First-principles data

Crystal, Symmetry, System, observed, Method, Remark, top zone-centre optical mode [cm⁻¹]
AlOsMoLi, F-43m, (001) plane strained biaxially by +1.2%, -, r2SCAN, without LO-TO splitting, 471
Cu2CrS4, P-42m, -1% biaxial strain in the (001) plane, -, rVV10, without LO-TO splitting, 456
Na3TeO3F3, R3, -, -, PBEsol, without LO-TO splitting, 761
Hf2P2TeSe, Imm2, -, -, BEEF-vdW, without LO-TO splitting, 298
Zr4CN3, Pm, -, -, MACE-MPA-0 (machine-learned potential), without LO-TO splitting, 594
Al2CaGe2, P-3m1, -, -, r2SCAN, without LO-TO splitting, 318
NaLiAu2F8, C2/m, +3.6% biaxial strain in the (001) plane, -, PBEsol, without LO-TO splitting, 589
cubic spinel Ga2ZnO4, -, under uniaxial strain of +3% in the [110] direction, "unstrained Ga2ZnO4 (Fd-3m): highest zone-centre phonon = 706 cm⁻¹ (powder, Raman)", r2SCAN, without LO-TO splitting, 698
La3AuS6, P-1, -1.2% biaxial strain in the (001) plane, -, HSE06, without LO-TO splitting, 355
alpha-FeSi2, -, -, -, LDA, without LO-TO splitting, 561
Ga3Ca3Ge2SbO14, P321, -, -, MACE-MPA-0 (machine-learned potential), without LO-TO splitting, 754
PtHfS4, P-3m1, (0001) plane strained biaxially by +2%, -, LDA, without LO-TO splitting, 330